Calculations on BaMg2Sb2 (I4/mmm) with r2SCAN+rVV10 yield a volume per atom of 31 Å³ per atom. In the lab, BaMg2Sb2 (P-3m1) shows a volume of 31.92 Å³/atom (diffraction).

With B1WC, we obtain for orthorhombic ordered Ga0.625Al0.375Sb0.5As0.5 (Amm2, orthorhombic) (-1.5% uniaxial strain along [100]) a calculated VBM–CBM gap of 0.9 eV.

With TM, we obtain for rhombohedral Ti2CoAl3 (R-3m, rhombohedral) a volume per atom of 14 Å³ per atom.

With LDA, we obtain for orthorhombic ZrCu2 (Cmcm, orthorhombic) (remark: doubtful: it includes the strain energy of another functional's geometry) a formation energy from the elements of 0.0 eV/atom.

Calculations on triclinic MnSc2S2Se2 (P1, triclinic) with SevenNet-l3i5 (machine-learned potential) yield a volume per atom of 28 Å³ per atom.

With r2SCAN+rVV10, we obtain for tetragonal KCu2VO4 (I-42m, tetragonal) an average electron effective mass of 1.01 m_0.

Calculations on hexagonal Y3Cu3SiGe2 (P-62m, hexagonal) with PET-OMat-S (machine-learned potential) yield an isotropic shear modulus μ (Hill approximation) of 52.10 GPa, a Young's modulus (Voigt–Reuss–Hill average) of 131.4 GPa, an elastic stiffness c11 of 137.4 GPa, an elastic stiffness c12 of 62.08 GPa, an elastic stiffness c13 of 66.11 GPa and an elastic stiffness c33 of 167.7 GPa.

Calculations on Cs2AgCl (P4/mmm) with HSE06 yield a calculated VBM–CBM gap of 0.9 eV.

Calculations on ZrVRu2 (P4/mmm) with optB88-vdW yield a density of states within about 0.2 eV of the Fermi energy of 1.260 states/eV per atom and an average vF of 2.224 10⁵ m/s.

Calculations on GaAlP2 (R3m) with GGA-PBEsol (remark: without LO-TO splitting) yield a highest optical phonon frequency at Γ of 448 cm-1.

With GGA-PBEsol, we obtain for hexagonal Zr3Cu2NiGa3 (P-62m, hexagonal) a lowest zone-centre optic mode frequency (negative when imaginary) of 131.0 cm-1, a ρph(300 K) in the ab plane of 77.98 μΩ-cm, an e-ph resistivity at 300 K (I ∥ c) of 36.98 μΩ-cm, an electron-phonon coupling strength λ of 0.266 and a 300 K electron mean free path of 4.810 nm.

With r2SCAN+D3(BJ), we obtain for orthorhombic La4CuIn3 (Pmm2, orthorhombic) (-0.5% uniaxial strain along [010]) a volume per atom of 30 Å³ per atom.